Computed values

Calculations on Zn<sub>3</sub>V<sub>2</sub>O<sub>8</sub> (space group R-3m) (biaxially strained by -2% in the (0001) plane) with GGA-PBEsol yield a calculated band gap of 2.6 eV. In experiments on unstrained Zn3V2O8 (Cmce), the band gap is 2.96 eV (powder, UV-vis absorption edge with integrating sphere).
With PET-MAD-S 1.6 (machine-learned potential), we obtain for LaKF4 (space group P4/mmm) a volume of 17 Å³ per atom.
Calculations on Co<sub>2</sub>ScO<sub>6</sub> (space group P-31m) with HSE yield a largest spin moment on one atom of 0.356 μB.
With LDA, we obtain for CuRh2Se4 (space group Fd-3m) a formation energy of -0.4 eV per atom.